compound & symmetry & case & functional & result & measured \\
\hline
Ga$_4$Ti$_5$ & P6$_3$/mcm & - & r2SCAN & formation energy from the elements -0.50 eV per atom & - \\
Ta$_2$MgBa$_3$O$_9$ & P-3m1 & without spin polarization & r2SCAN & formation energy from the elements -3.31 eV per atom & - \\
Ca2CrSbO6 & P21/c & - & PBE & largest site-resolved magnetic moment 2.37 Bohr magnetons; saturation magnetic polarisation J$_s$ 0.30 T; energy of the lowest non-ferromagnetic order relative to the ferromagnetic state 5 meV per magnetic atom & ordered moment 2.564 μB (for Cr, 2 K, neutron powder diffraction), saturation moment per atom 0.236 μB (powder, 5 K, magnetometry) \\
Sr3SiO5 & P4/ncc & - & G0W0 with the Bethe-Salpeter equation (from r2SCAN) & calculated E$_g$^opt (G0W0+BSE) 6.02 eV; lowest direct exciton energy (G0W0+BSE) 6.04 eV; calculated exciton binding energy included in the optical gap 0.48 eV & - \\
VMnLi$_2$O$_4$ & P2/m & double counting: following, kelvin: 600 & PBEsol+DMFT at 600 K & relative spectral weight of the magnetic ions at the poorer edge of that gap 84 % & - \\
MgPb$_2$F$_6$ & C2/c & - & DD-RSH-CAM with spin-orbit coupling & calculated E$_g$^dir − E$_g$ (DD-RSH-CAM) 0.22 eV & - \\
Al$_3$GaN$_4$ & Pmn2$_1$ & - & r2SCAN & Debye average elastic wave velocity (v$_m$) 6.24 km s⁻¹; maximum sound velocity over all directions 9.94 km s⁻¹; minimum sound velocity over all directions 5.33 km s⁻¹; polycrystalline acoustic impedance 39.0 MRayl; amorphous limit of the lattice thermal conductivity at 300 K from the Cahill model 1.59 W/(m·K) & - \\
Ge$_3$Si$_2$O$_{10}$ & P-6 & - & PBE & V/N 22.2 A^3/atom & - \\
Ni$_3$Ba$_2$Si$_3$P$_6$ & R32 & - & r2SCAN & mass per unit volume 4.58 g cm⁻³; energy relative to the most stable decomposition products 125 meV atom⁻¹; cohesive energy of the solid 4.32 eV per atom; DOS at the Fermi level 0.29 per eV per atom & - \\
rock-salt MgS & - & - & r2SCANh & formation energy from the elements -1.71 eV per atom & formation enthalpy -1.8 eV/atom (niningerite, 298.15 K) \\
CoSrH$_3$ & Pm-3m & double counting: fixed, kelvin: 600 & PBEsol+DMFT at 600 K with a fixed double counting, paramagnetic & charge gap of the paramagnetic DMFT solution 0.3 eV; maximum single-axis long-lived local moment of the paramagnetic phase from DMFT 1.4 Bohr magnetons; maximum instantaneous local moment along a single axis (DMFT) 1.67 Bohr magnetons & - \\
IrMnGe & P4/nmm & - & r2SCAN & calculated electronic band gap 0.00 eV & - \\
RhPt$_3$KO$_8$ & R-3m & - & r2SCAN & calculated direct band gap 1.78 eV & - \\
BiKCs$_2$Br$_6$ & P-3m1 & - & DD-RSH-CAM with spin-orbit coupling & calculated E$_g$^dir − E$_g$ (DD-RSH-CAM) 0.32 eV & - \\
KLiZnO2 & C2/m & - & r2SCAN & G 36 GPa; Young's modulus 92 GPa & - \\
Ac2CuTiO6 & P21/c & - & r2SCAN+U & mass per unit volume 8.60 g cm⁻³; energy relative to the most stable decomposition products -11 meV atom⁻¹ & - \\
MgGeP$_2$ & P4$_1$2$_1$2 & - & r2SCAN+rVV10 & net spin moment 0.00 Bohr magnetons per atom & - \\
FeAcO$_2$ & R-3m & - & r2SCAN+U & largest site-resolved magnetic moment 2.92 Bohr magnetons; saturation magnetic polarisation J$_s$ 0.00 T; energy of the lowest non-ferromagnetic order relative to the ferromagnetic state -211.4 meV per magnetic atom & - \\
VFe$_2$F$_6$ & C2/m & - & r2SCAN+U & calculated direct band gap 1.99 eV & - \\
perovskite CaCsF$_3$ & - & start: r²SCAN & G0W0@r2SCAN & lowest direct E$_g$^QP (G0W0 from r2SCAN) 11.40 eV; energy of the minimum direct gap above E$_g$ in r²SCAN-based G₀W₀ 0.00 eV & - \\
TlRh$_2$Mg & P4/mmm & - & r2SCAN & mass per unit volume 11.16 g cm⁻³; cohesive energy of the solid 3.92 eV per atom; DOS at the Fermi level 0.35 per eV per atom & - \\
FeCrAs$_2$ & P2$_1$/m & - & r2SCAN & mass per unit volume 6.90 g cm⁻³; energy relative to the most stable decomposition products 56 meV atom⁻¹; cohesive energy of the solid 3.67 eV per atom; DOS at the Fermi level 0.52 per eV per atom & - \\
RhO$_2$H & Pmn2$_1$ & - & r2SCAN+U & net spin moment 0.00 Bohr magnetons per atom & - \\
B4 MgSe & - & - & r2SCAN+rVV10 & formation energy from the elements -1.46 eV per atom & MgSe (phase not stated): formation enthalpy -65.2 kcal/mol (298 K) \\